HfSe2 (hafnium(IV) selenide) in R-3m, rhombohedral was studied in Hartree-Fock, where its calculated smallest direct gap equals 8.280 eV. Experiment gives HfSe2 (1T, P-3m1) a smallest direct gap of 2.02 eV (reflectivity).